Calculated properties

| crystal | symmetry | case | functional | result | observed |
|---|---|---|---|---|---|
| Ga$_{2}$BiSb | P$\bar{4}$m2, no. 115 | - | MS2 | calculated E$_{g}$ 0.00 eV | - |
| NaLi2V3O6 | Cm | - | HSE06 hybrid DFT | calculated min. direct gap 1.481 eV; hole effective mass (harmonic mean over directions) 1.013 m_0 | - |
| HfNb$_{3}$P$_{2}$ | I4mm, no. 107 | - | PET-OMAD-S (machine-learned potential) | bulk elastic modulus 182 GPa | - |
| InCu$_{3}$S$_{2}$ | C2/m, no. 12 | - | HSE06 hybrid DFT | ΔH$_{f}$ -0.27 eV per atom | - |
| platinum monoboride (PtB) | C2/m, no. 12 | - | OFR2 | mean atomic volume 11.6 Å³/atom | PtB (P63/mmc): volume = 9.91 Å³/atom (diffraction) |
| BaAl$_{3}$Si | I4mm, no. 107 | in the BaGa$_{3}$Si lattice | MS0 | electronic density of states near the Fermi level (within about 0.2 eV) 0.239 states/eV per atom | - |
| Al$_{4}$GaN$_{4}$As | Imm2, no. 44 | - | r2SCAN meta-GGA | ΔH$_{f}$ -0.99 eV per atom | - |
| cubic cadmium telluride | - | under uniaxial strain of +4.5% in the [110] direction, other dimensions fixed | Stillinger-Weber (force field) | strain-induced change in total energy 14.53 meV/atom; applied uniaxial stress (σ > 0 for tension) 2.966 GPa | - |
| bismuth selenobromide (BiSeBr) | P6$_{3}$mc, no. 186 | ε$_{biax}$ = +0.75% in the (0001) plane | PET-MAD-S 1.6+D3(BJ) (machine-learned potential) | mean atomic volume 31.6 Å³/atom | - |
| CaCd2ZnTe4 | R3m | - | SCAN+rVV10 | calculated E$_{g}$ 1.05 eV | - |
| SrCa2Cu | P4mm | - | r2SCAN meta-GGA | calculated density 2.795 g/cc; average nearest-neighbor distance 3.307 angstrom; a 3.760 angstrom; lattice parameter c 9.721 angstrom; ⟨d$_{NN}$⟩ (Cu site, 8-fold coordination) 3.186 angstrom | - |
| CuNi2Al3 | P4/mmm | - | r2SCAN meta-GGA | electronic density of states near the Fermi level (within about 0.2 eV) 0.308 states/eV per atom; Hill-averaged shear modulus G$_{H}$ 76.63 GPa; Young's modulus (Voigt–Reuss–Hill average) 198.6 GPa; C$_{11}$ 208.2 GPa; C$_{12}$ 150.2 GPa; C$_{13}$ 132.3 GPa | - |
| ordered Cd$_{0.4}$Mg$_{0.6}$S$_{0.6}$Se$_{0.4}$ | R3m, no. 160 | - | r2SCAN meta-GGA | lowest zone-center optical phonon frequency (negative if imaginary) 27.42 cm-1 | - |
| monoclinic AlNbO4 | C2/m | -1% biaxial strain in the (001) plane | DFT (PBEsol) | low-frequency dielectric constant 12.3 | unstrained AlNbO4 (C2/m): static permittivity = 12 (ceramic, at microwave frequency) |
| Ba3Al2MoO9 | P-3m1 | at 4 GPa | r2SCAN meta-GGA | calculated min. direct gap 2.052 eV | - |
| Y$_{3}$PtNi$_{2}$ | P4/mmm, no. 123 | - | BEEF-vdW | electronic density of states near the Fermi level (within about 0.2 eV) 0.670 states/eV per atom | - |